tetragonal AgGaGeO4 (I-4, #82)
functional: DFT-r2SCAN
lowest zone-center optical phonon frequency (negative if imaginary): 67.89 cm⁻¹
ε∞ (isotropic average): 3.354
mean long-wavelength refractive index: 1.831

rhombohedral Sr2BN2H (R-3m, #166)
functional: DFT-PBEsol
remark: doubtful
orientationally averaged effective hole mass (harmonic average): 4.174 m_0

Cd3ZnSe3Te (Pm), -0.8% biaxial strain in the (010) plane
functional: DFT-HSE06
lattice parameter a: 7.035 angstrom
unit cell dimension b: 4.383 angstrom
c: 7.455 angstrom
volumetric mass density: 5.542 g/cm^3
mean nearest-neighbour distance: 2.582 angstrom
smallest first-neighbour distance of cadmium: 2.651 angstrom

InTlBi2 (I-42d)
functional: DFT (LDA)
lowest zone-center optical phonon frequency (negative if imaginary): 13.12 cm⁻¹

orthorhombic GaAlN2 (Pmc2_1, #26), -3% biaxial strain in the (001) plane
functional: DD-RSH-CAM
calculated direct band gap: 5.181 eV

BSiPN4 (R3), +4.5% biaxial strain in the (10-10) plane, other dimensions held
functional: HSE06+BSE
binding energy E_bind of the lowest momentum-direct exciton: 0.768 eV
first bright exciton energy EX: 4.879 eV
refractive index at 589 nm including excitonic effects: 2.063

triclinic In5GaAs3PSb2 (P1, #1), +2.4% biaxial strain in the (010) plane, other dimensions held
functional: PET-MAD-S 1.6 (machine-learned potential)
remark: without LO-TO splitting
highest phonon wavenumber at q = 0 (without LO–TO splitting): 281 cm⁻¹

orthorhombic GaAl2N3 (Imm2, #44), +0.75% uniaxial strain along [001]
functional: rMGGAC
remark: doubtful: the run may have ended in a false, metastable or unconverged electronic or spin state
calculated direct band gap: 4.116 eV
measured: GaAl2N3 (alloy, P63mc): band gap 4.87 eV (film, optical transmittance and reflectance)

triclinic Ag2ZnSiSeS3 (P1, #1)
functional: DFT-r2SCAN
volumetric mass density: 4.667 g/cm^3
mean nearest-neighbour distance: 2.285 angstrom
lattice parameter a: 5.722 angstrom
unit cell dimension b: 5.828 angstrom
c: 6.552 angstrom
Se–neighbour distance averaged over the 4 closest atoms: 2.517 angstrom

rhombohedral Na4BaP2 (R-3m, #166)
functional: DFT-r2SCAN
formation energy per atom: -0.67 eV per atom

monoclinic BaCuAgO2 (C2/c, #15)
functional: MACE-MPA-0 (machine-learned potential)
bulk elastic modulus: 51 GPa

YGaN2 (P3m1), on the lattice of YAlN2
functional: PET-OMat-S (machine-learned potential)
bulk elastic modulus: 135 GPa